Crystal, Symmetry, Case, measured, Functional, Remark, Result
chalcopyrite CuInSe2, I-42d, -, "a = 5.785, c = 11.57 Å (chalcopyrite, 298 K), density 5.77 g/cm³ (chalcopyrite)", PBE, -, lattice parameter a 5.869 Å; unit cell dimension c 11.81 Å; density ρ 5.492 g/cm3; average distance from each atom to its closest neighbor 2.498 Å; shortest Se–X distance (X in the first shell) 2.444 Å; distance from selenium to the furthest atom in its first coordination sphere 2.658 Å
HfZrTi2Se8, Pmm2, -, -, GFN1-xTB (tight binding), doubtful: it relaxed to a cell whose proportions differ from the given one's by over 8%, average volume per atom 22.9 Å^3/atom
AlInN2, P4/nmm, -, -, PBE, -, K_0 178 GPa
ilmenite MgTiO3, -, -2% uniaxial strain along [11-20], "unstrained MgTiO3 (R-3): density 3.91 g/cm³ (298 K); unstrained MgTiO3 (ilmenite, R-3): a = 5.054, c = 13.898 Å (ceramic, hexagonal setting, X-ray diffraction)", PBEsol, -, lattice parameter a 5.057 Å; unit cell dimension c 13.91 Å; density ρ 3.943 g/cm3; average distance from each atom to its closest neighbor 1.892 Å; shortest Mg–X distance (X in the first shell) 2.027 Å; distance from magnesium to the furthest atom in its first coordination sphere 2.170 Å